Mn3Cr2Si3O12 garnet: theory against experiment

### Volume
| source | value | notes |
|---|---|---|
| r²SCAN+U | 10.22 Å³/atom | calculated |
| experiment | 10.22 Å³/atom | diffraction |